Calculated properties

Q: What does RPBE give for the (111) surface of RhInSb [Cmce]?
A: The ΔE_H (RPBE) is -0.15 eV, the ΔE_ads(OH) at the RPBE level is 0.11 eV and the energy of adsorption of H minus that of OH using the Hammer–Hansen–Nørskov revised PBE (RPBE) functional is -0.25 eV.

Task: estimate the r2SCANh result for Ti2Sn [P-62m] (remark: the magnetic order is undecided).
Answer: net magnetic moment μ 0.00 μB/atom

Q: What does DFT-r2SCAN give for the Hf2ZrSi2 (221) surface [P4/mbm]?
A: The surface energy is 2.16 J/m2.

Q: What does DFT-r2SCAN give for the TaNi2 (110) surface [I4/mmm]?
A: The r²SCAN adsorption energy of F is -1.941 eV.

Q: What does r2SCAN+rVV10 give for Ta2Te3 [C2/m]?
A: The cell volume per atom is 26.5 Å^3/atom.
Experiment gives it a volume of 25.83 Å³/atom (diffraction).

Q: What does DFT-HSE06 give for K2SnTe3 [P-1]?
A: The computed direct band gap is 2.04 eV, the computed E_g^SOC is 1.67 eV, the ρ is 3.80 g/cm3 and the energy relative to competing phases is 6 meV/atom.

Q: What does DFT-r2SCAN give for V [Pm-3n]?
A: The G is 40 GPa and the Young's modulus is 112 GPa.
In experiments on V (Im-3m), the shear modulus is 46.69 GPa (polycrystal, 293 K). In experiments on V (bcc, Im-3m), the Young's modulus is 131 GPa (average).

Task: estimate the DFT-r2SCAN result for NiPd2Te2 [Ibam].
Answer: bulk elastic modulus 97 GPa

Q: What does G0W0 from r2SCAN (with r2SCAN's spin-orbit coupling added) give for CuAu-ordered Ga2SbAs [P-4m2]?
A: The computed direct bandgap E_g,dir (G0W0 with SOC) is 0.51 eV and the computed difference between the direct and fundamental band gaps (G0W0+SOC) is 0.00 eV.

Q: What does DFT-HSE06 give for CoAl31Bi16P16 [C2]?
A: The computed energy band gap is 0.30 eV.

Task: estimate the DFT-HSE06 result for Ba7Cu24MgO32 [Fmm2].
Answer: cell volume per atom 14.8 Å^3/atom

Q: What does RPBE give for the SrLa8Ir5 (20-1) surface [C2/m]?
A: The ΔE_H (RPBE) is -0.57 eV, the ΔE_ads(CO) at the RPBE level is -1.534 eV and the energy of adsorption of H minus that of CO using the Hammer–Hansen–Nørskov revised PBE (RPBE) functional is 0.96 eV.

Q: What does DFT-r2SCAN give for the Sc3InO (100) surface [Pm-3m] (remark: on the Sc2O side of (100), with the saddle 3.42 eV below the gas)?
A: The r2SCAN E_act for surface dissociation of N2 (gas-phase initial state) is 0.00 eV.

Task: estimate the DFT-r2SCAN result for srilankite ZrTi2O6.
Answer: self-trapping energy of the hole polaron 0.571 eV and position of the hole polaron level relative to the valence band edge 1.62 eV

Q: What does GW (G0W0 from r2SCAN) give for La2W2O9 [P-1] (start: r²SCAN)?
A: The computed energy band gap is 4.93 eV.

Task: estimate the DFT-r2SCAN result for the ScFeGa5 (113) surface [P4/mmm].
Answer: surface energy 1.25 J/m2

Task: estimate the r2SCAN+U result for Ni8Rh15ZrO32 [P1] (remark: the magnetic order is undecided).
Answer: net magnetic moment μ 0.27 μB/atom

Q: What does DFT-r2SCAN give for AlMoO4 [Cmmm]?
A: The site magnetic moment (max.) is 0.31 μB, the magnetization is 0.00 T and the energetic preference for ferromagnetism over the lowest-lying alternative ordering is -31 meV per magnetic atom.

Task: estimate the r2SCAN+rVV10 result for the pyrochlore La2Hf2O7 (211) surface [Fd-3m].
Answer: surface energy 2.08 J/m2

Task: estimate the r2SCAN+rVV10 result for SrO3 [Aea2].
Answer: bulk elastic modulus 69 GPa

Task: estimate the r2SCAN+rVV10 result for the (100) surface of PdHfTe2 [P21/c].
Answer: ionization energy 4.97 eV

Task: estimate the r2SCAN+U result for Mg14ZnFeSi8O32 [P-1].
Answer: computed energy band gap 3.45 eV

Task: estimate the DFT-r2SCAN result for the PrCoB (001) surface [P4/nmm] (remark: on (001), next to Pr).
Answer: r2SCAN NH3* dissociation barrier 0.93 eV, r2SCAN E_act for surface dissociation of NH3 (gas-phase initial state) 0.34 eV, r2SCAN final-state (FS) energy of NH3 split into neighbouring adsorbates -1.58 eV and transition-state energy E_TS for dissociative adsorption of NH3 (r²SCAN) 0.337 eV

Task: estimate the r2SCAN+rVV10 result for Sr2Ga2GeO7 [P-421m].
Answer: ρ 4.82 g/cm3, energy relative to competing phases 13 meV/atom and cohesive energy per atom 5.38 eV atom⁻¹